First-principles data

CsCu6O8 (Pmmm) was studied in r²SCAN (remark: the magnetic order is undecided), where its largest local moment equals 0.49 Bohr magnetons, its magnetization equals 0.00 T, its Fermi-level spin polarization magnitude equals 0.00 % and its ferromagnetic stabilization energy relative to the lowest competing magnetic order equals -18 meV per magnetic atom.
Within r²SCAN, Eu3Al2Si3O12 (Ia-3d) (remark: the magnetic order is undecided) is found to have a net spin moment of 1.05 μ_B/atom.
C in an interstitial position (C_i) in YNi4Sn (F-43m) was studied in r²SCAN, where its binding energy of a single interstitial C atom equals -0.72 eV, its volume change on inserting one C atom equals 14.8 Å³ and its change in total magnetic moment of the cell on adding one C atom equals 2.04 Bohr magnetons.
Within r²SCAN, MnFe3Al2 (Cmmm) is found to have a D_calc of 6.04 g/cm^3, an energy above the convex hull of competing phases of 66 meV/atom, an E_coh of 4.23 eV/atom and a Fermi-level density of states of 0.47 per eV per atom.
Within r²SCAN, In2Se3 (indium(III) selenide) (Cmc21) is found to have a cell volume per atom of 28.4 Å³ per atom. In experiments on In2Se3 (R-3m), the volume is 27.85 Å³/atom (diffraction).
MgVO2 (I41/amd) was studied in HSE, where its net spin moment equals 0.00 μ_B/atom.
The (112) face of stannite Cu2BeSnS4 was studied in r²SCAN (remark: may be polar), where its γ_surf equals 0.51 J/m2.
Si3AsN3 (P63mc) was studied in HSE, where its net spin moment equals 0.00 μ_B/atom.